Calculated properties

Task: estimate the DFT-PBE result for trigonal zirconium tantalum tungsten nitride (ZrTaW4N6) (P3m1, no. 156).
Answer: theoretical electronic band gap 0.00 eV

Task: estimate the DFT-PBEsol result for ThB6 (Pm-3m) (-0.8% biaxial strain in the (001) plane).
Answer: theoretical electronic band gap 0.00 eV
In the lab, unstrained ThB6 (CaB6 type, Pm-3m) shows a band gap of 0 eV (a metal, no gap).

Task: estimate the DFT-PBE result for tetragonal cadmium zinc selenide (CdZnSe2) (P-4m2, no. 115).
Answer: theoretical electronic band gap 0.69 eV
In experiments on CdZnSe2 (alloy, F-43m), the band gap is 2.1 eV (experimental value quoted from Adachi's 2009 compilation).

Task: estimate the r2SCAN+rVV10 result for Mn2Fe2PtNi5 (P4mm).
Answer: theoretical electronic band gap 0.00 eV

Q: What does hybrid DFT (HSE06) give for monoclinic Cu2Na2O6Te (C2/m, no. 12) (uniaxial [001] strain of +1.5%)?
A: The theoretical electronic band gap is 3.78 eV.

Q: What does rev-vdW-DF2 give for hexagonal CdPbSSe (P6_3mc, no. 186)?
A: The theoretical electronic band gap is 1.01 eV.

Q: What does DFT-PBEsol give for rhombohedral magnesium zinc oxide (MgZnO2) (R-3m, no. 166) (uniaxial strain ∥ [11-20]: +3%, transverse dimensions constant)?
A: The theoretical electronic band gap is 2.00 eV.
In experiments on MgZnO2 (alloy, P63mc), the band gap is 4.5 eV (film).

Task: estimate the WC result for tetragonal Mg2P4SiZr (I-4, no. 82) (at 10 gigapascals).
Answer: theoretical electronic band gap 0.00 eV

Q: What does HSE06@PBE give for rhombohedral AlAsGaSb (R3m, no. 160)?
A: The theoretical electronic band gap is 1.04 eV.

Task: estimate the DFT-PBE result for orthorhombic niobium tungsten oxide (NbWO5) (Pmmm, no. 47).
Answer: theoretical electronic band gap 0.00 eV

Q: What does DFT (r2SCAN) give for cubic intermetallic MgTiAgTl (F-43m, no. 216) (in the MgHfAgTl lattice)?
A: The theoretical electronic band gap is 0.00 eV.

Task: estimate the DFT (r2SCAN) result for rhombohedral CHfNTi (R3m, no. 160).
Answer: theoretical electronic band gap 0.00 eV

Q: What does DFT-PBEsol give for trigonal Mo4SeTe7 (P3m1, no. 156) (uniaxial [1-100] strain of +0.5%)?
A: The theoretical electronic band gap is 0.40 eV.

Q: What does DFT-PBEsol give for MnNi2Zn (Pmmm)?
A: The theoretical electronic band gap is 0.00 eV.

Q: What does HSE06@PBE give for Ge3Si3N8 (C2) (+0.5% uniaxial strain along [100])?
A: The theoretical electronic band gap is 4.20 eV.

Task: estimate the DFT-PBE result for rhombohedral indium aluminum arsenide (In3Al2As5) (R3m, no. 160) (remark: doubtful: the gap is so narrow that the bands may be crossed or inverted).
Answer: theoretical electronic band gap 0.14 eV

Q: What does GW (G0W0 from PBE) give for orthorhombic potassium lithium gold sulfide (KLiAu2S2) (Amm2, no. 38)?
A: The theoretical electronic band gap is 2.87 eV.

Q: What does DFT (LDA) give for trigonal cadmium zinc telluride (Cd2ZnTe3) (P3m1, no. 156) (-2.4% isotropic strain within the (0001) plane)?
A: The theoretical electronic band gap is 0.32 eV.

Q: What does DFT (LDA) give for alpha-cristobalite-like carbon dioxide (P4_12_12, no. 92) (-3.6% isotropic strain within the (001) plane)?
A: The theoretical electronic band gap is 6.53 eV.

Q: What does WC give for LiNaO (P4/nmm) (-1.6% biaxial strain in the (001) plane)?
A: The theoretical electronic band gap is 3.32 eV.

Q: What does optB86b-vdW give for NiAs-type molybdenum mononitride (at 7.5 gigapascals)?
A: The theoretical electronic band gap is 0.00 eV.
Measurements on MoN (phase not stated) at ambient pressure find a band gap of 0 eV (a metal, no gap).

Task: estimate the DFT-PBEsol result for monoclinic zirconium hafnium oxide (ZrHfO4) (P2_1/c, no. 14) (in the ZrTiO4 lattice).
Answer: theoretical electronic band gap 3.98 eV

Q: What does PBE0 give for trigonal cobalt(III) chloride (CoCl3) (P3_212, no. 153) (in the CrCl3 lattice)?
A: The theoretical electronic band gap is 3.92 eV.

Q: What does DFT-PBE give for wurtzite gallium nitride (uniaxial [11-20] strain of -1%)?
A: The theoretical electronic band gap is 1.69 eV.
In the lab, unstrained GaN (hexagonal, P63mc) shows a band gap of 3.36 eV (300 K).